Computed values

Calculations on GeBi2Se4 (R-3m) with PET-OMat-S (machine-learned potential) yield a formation enthalpy of -0.06 eV atom⁻¹.
With r²SCAN0+SOC, we obtain for MgBi2O4 (C2/m) (at 4.5 GPa) a computed minimum vertical band gap of 4.305 eV.
Calculations on Se2Y3 (R-3m, rhombohedral) (lattice fixed to that of In3Se2) with LAK yield a D(E) averaged from about 0.2 eV below to about 0.2 eV above E_F of 0.762 states/eV per atom.
When unstrained NbSe2 (P-6m2) is measured, the band gap is 0 eV (a metal, no gap). With GFN1-xTB (tight binding), we obtain for NbSe2 (niobium diselenide) (P63/mmc, hexagonal) (+3% strain along [1-100], no Poisson relaxation) a computed electronic band gap of 0.00 eV.
In the lab, SrRuO3 (Pnma) at ambient pressure shows a volume of 12.08 Å³/atom (diffraction). With r²SCAN+rVV10+SOC, we obtain for SrRuO3 (SRO) (P63mc, hexagonal) (15 GPa) a volume per atom of 11.6 Å^3/atom.
Calculations on CeCoNiP2 (P4/nmm) with r²SCAN yield a volume per atom of 14.3 Å^3/atom.
With PBEsol, we obtain for MnAg3 (P4/mmm) (+1.2% shear strain between [110] and [001]) an average nearest-neighbour interatomic distance of 2.830 angstrom, a distance from manganese to the closest atom in its first coordination shell of 2.830 angstrom and a longest Mn bond length in the first coordination shell of 2.863 angstrom.
With r²SCAN, we obtain for MgZnMo2P4 (P-3m1) a volume per atom of 15.9 Å^3/atom.
With HSE06, we obtain for AsSbZn (P3m1, trigonal) (under biaxial strain of -3% in the (0001) plane) a D(E) averaged from about 0.2 eV below to about 0.2 eV above E_F of 0.285 states/eV per atom and a mean magnitude of the group velocity on the Fermi surface of 11.02 10⁵ m/s.
Calculations on GeHfO8Si2 (P3, trigonal) with PBEsol yield a formation enthalpy of -2.67 eV atom⁻¹.
Calculations on Ti3MoSi4 (Pm) (-4.5% biaxial strain in the (001) plane) with SevenNet-l3i5 (machine-learned potential) yield a volume per atom of 14.3 Å^3/atom.
Calculations on As2CrPt3 (Ibam, orthorhombic) with PET-OMat-S (machine-learned potential) (remark: not the ground state) yield a formation enthalpy of -0.07 eV atom⁻¹.
Calculations on HfCSi2O8 (P3) with r²SCAN yield a volume per atom of 14.9 Å^3/atom.
Calculations on CuGe3Sr (I4mm, tetragonal) with HSE06 (remark: without LO-TO splitting) yield an ω_max(Γ) of 228 cm-1.
With PBEsol, we obtain for Pd2Yb (Fd-3m, cubic) a volume per atom of 17.6 Å^3/atom.
Calculations on Cd2Hg2S3Te (P4mm, tetragonal) with r²SCAN yield a D(E) averaged from about 0.2 eV below to about 0.2 eV above E_F of 0.145 states/eV per atom.
Calculations on As2O9S2 (P21/c, monoclinic) (1.5 GPa) with r²SCAN+D3(BJ) yield a unit-cell edge length a of 6.601 angstrom, a b-axis lattice constant of 6.460 angstrom, a c lattice constant of 15.79 angstrom, a crystal density of 3.534 g/cc, an average nearest-neighbour interatomic distance of 1.539 angstrom and a distance from oxygen to the closest atom in its first coordination shell of 1.432 angstrom.
Calculations on RbSeO2F (P21/m) with HSE06+BSE yield a lowest direct exciton binding energy of 2.616 eV and an energy of the first bright exciton of 2.274 eV.
Calculations on AgBaMg2Si (I4mm, tetragonal) with optPBE-vdW yield a volume per atom of 25.5 Å^3/atom.
With SevenNet-0 (machine-learned potential), we obtain for MgCdZn2TeSe3 (Pm) a volume per atom of 27.5 Å^3/atom.
In experiments on unstrained CuO2Sc (3-layer polytype, R-3m), the optical gap is 3.88 eV (powder, UV-vis absorption spectra). With M06-2X, we obtain for 2H-CuO2Sc (uniaxially strained by +1.5% along [0001]) (remark: doubtful: the step to a band edge, which was taken from another method's bands, may not hold here) a computed minimum vertical band gap of 7.083 eV.
With PBEsol+D3, we obtain for CSe2 (Pbcn) (remark: doubtful) a conduction-band effective mass of 1.44 m₀.
Calculations on Fe14CoPt (I4/mmm) with PBEsol yield a formation enthalpy of -0.01 eV atom⁻¹.
With DD-r²SCANH, we obtain for C2H6Br5SeTa (Cmc21) a computed minimum vertical band gap of 4.007 eV.
With LDA, we obtain for BaO8S2Sr (P-3m1, trigonal) a conduction-band effective mass of 0.62 m₀.
With HISS, we obtain for Al4CoPt2 (P4/mmm, tetragonal) a compression modulus of 161 GPa.
With PET-MAD-S 1.6 (machine-learned potential), we obtain for Mg2Cd2ZnSe5 (Imm2) a formation enthalpy of -1.06 eV atom⁻¹.
Calculations on Ag2Cu3 (R-3m, rhombohedral) (lattice fixed to that of Rh2Cu3) with r²SCAN yield a C33 of 333.3 GPa, a C44 of 48.91 GPa, an isotropic Poisson ratio (VRH) of 0.381, a longitudinal wave velocity of the polycrystalline aggregate of 5.269 km/s, a polycrystalline transverse sound velocity of 2.310 km/s and a Debye temperature derived from elastic moduli of 334.0 K.
With r²SCAN, we obtain for NiV2S4 (C2/m) (remark: doubtful: a missing or small moment may come from starting with too little spin, or none) a volume per atom of 14.7 Å^3/atom.
Calculations on MnPd5 (Amm2) (+1.5% uniaxial strain along [100], other dimensions held) with PBEsol+DMFT yield a largest lasting magnetic moment of any d shell in the paramagnetic regime of 4.157 Bohr magnetons and a largest instantaneous d-shell magnetic moment of 4.229 Bohr magnetons.
With mBEEF, we obtain for AgAl4IrSc2 (Amm2, orthorhombic) (remark: doubtful: it includes the strain energy of another functional's geometry) a formation enthalpy of -0.70 eV atom⁻¹.
With HSE06+D3, we obtain for S6SnZr2 (P-3m1, trigonal) a unit-cell edge length a of 3.657 angstrom, a c lattice constant of 18.09 angstrom, a crystal density of 3.913 g/cc, an average nearest-neighbour interatomic distance of 2.557 angstrom, a distance from sulfur to the closest atom in its first coordination shell of 2.555 angstrom and a longest S bond length in the first coordination shell of 2.559 angstrom.